MnRhSb (F-43m), (100) surface, ending in Rh over MnSb / r2SCAN / workfunction: 4.1 eV
EuRhSi3 (I4mm), (001) surface, ending in Rh over 2 Si / r2SCAN / workfunction: 4.5 eV
Y5Si3 (P63/mcm), (10-11) surface, ending in half a plane of Y over Si, Y, YSi, Y, Si and 2 Y / r2SCAN / workfunction: 3.1 eV [expt.: Y5Si3 (P63/mcm): work function 3.5 eV]
YPt2B (P6222), (0001) surface, ending in half a plane of B over YPt2 / r2SCAN / workfunction: 4.3 eV
SrRu2Zn2B (P4/mmm), (001) surface, ending in Sr over Zn / r2SCAN / workfunction: 2.6 eV
hexagonal niobium aluminum carbide (Nb3AlC2) (No. 194), (0001) surface, Nb-terminated, with C beneath / r2SCAN / workfunction: 4.7 eV
cubic vanadium aluminum carbide (V3Al2C) (No. 213), (100) surface, VC-terminated, with Al beneath / r2SCAN / workfunction: 4.1 eV
cubic titanium tantalum carbide (Ti7TaC8) (No. 225), (110) surface, Ti4C4-terminated, with Ti3TaC4 beneath / r2SCAN / workfunction: 3.9 eV
tetragonal MnPt8 intermetallic (No. 139), (100) surface, terminated by half a layer of Pt, with MnPt2 beneath / r2SCAN / workfunction: 5.1 eV
tetragonal lanthanum nickel palladium silicide (LaNiPdSi2) (No. 119), (101) surface, terminated by half a layer of La, with Pd beneath / r2SCAN / workfunction: 2.6 eV
SrLaZn10 (Pmmm), (010) surface, ending in half a plane of Zn over LaZn3 / r2SCAN / workfunction: 3.9 eV
(10-10) trigonal Ti6ON2 surface (No. 162), terminated by half a layer of Ti2O, with Ti2N beneath / r2SCAN / workfunction: 3.2 eV
(110) L12 FePd3 surface (No. 221), FePd-terminated, with 2 Pd beneath / r2SCAN / workfunction: 4.4 eV
Cr2GaN (P63/mmc), (10-11) surface, ending in Ga over Cr / r2SCAN / workfunction: 4.3 eV
orthorhombic Y2Co3Al9 intermetallic (No. 63), (001) surface, Y2Al3-terminated, with 2 Al beneath / r2SCAN / workfunction: 3.7 eV
orthorhombic YCo2Al10 intermetallic (No. 63), (111) surface, terminated by 2 Al, with Al beneath / r2SCAN / workfunction: 4.3 eV
Ti2CoPd (P4/mmm), (100) surface, ending in half a plane of CoPd over 2 Ti / r2SCAN / workfunction: 4.2 eV
tetragonal Th2Ag intermetallic (No. 140), (110) surface, Th-terminated, with 2 Ag beneath / r2SCAN / workfunction: 3.2 eV
(0001) hexagonal V5Si3 surface, V3Si3-terminated, with 2 V beneath / r2SCAN / workfunction: 4.7 eV
YScAu6 (Pmm2), (001) surface, ending in 2 Au over YAu / r2SCAN / workfunction: 4.2 eV
Nb2Al (P42/mnm), (001) surface, ending in 4 Nb over Nb6Al5 / r2SCAN / workfunction: 3.7 eV
BaAg (Pnma), (001) surface, ending in Ba over Ag / r2SCAN / workfunction: 2.4 eV
orthorhombic Ho2NiSn6 intermetallic (No. 65), (001) surface, terminated by half a layer of Ho2Sn2, with NiSn4 beneath / r2SCAN / workfunction: 3.4 eV
TaSn2 (Fddd), (011) surface, ending in Sn over Ta / r2SCAN / workfunction: 4.2 eV
YAlSe3 (Pm), (20-1) surface, ending in Se (out of AlSe2) over Se and Y / r2SCAN+rVV10 / workfunction: 4.1 eV
hexagonal yttrium nickel phosphide (Y6Ni20P13) (No. 174), (10-10) surface, terminated by half a layer of Y, with Ni beneath / r2SCAN / workfunction: 3.5 eV
(101) D022 VNi3 surface (No. 139), Ni-terminated, with V beneath / r2SCAN / workfunction: 4.6 eV
orthorhombic plutonium tungsten carbide (PuWC2) (No. 62), (100) surface, C-terminated, with C and PuW beneath / r2SCAN / workfunction: 4.2 eV
RhPt4 (I4/m), (101) surface, ending in Rh over Pt / r2SCAN / workfunction: 4.8 eV
monoclinic BaBi2 intermetallic (No. 11), (100) surface, Ba-terminated, with Bi beneath / r2SCAN+rVV10 / workfunction: 2.1 eV
tetragonal CaLaMg intermetallic (No. 129), (100) surface, terminated by half a layer of CaLaMg, with CaLaMg beneath / r2SCAN / workfunction: 2.9 eV
Y5Mg24 (I-43m), (100) surface, ending in 2 Mg over 4 Mg / r2SCAN / workfunction: 3.4 eV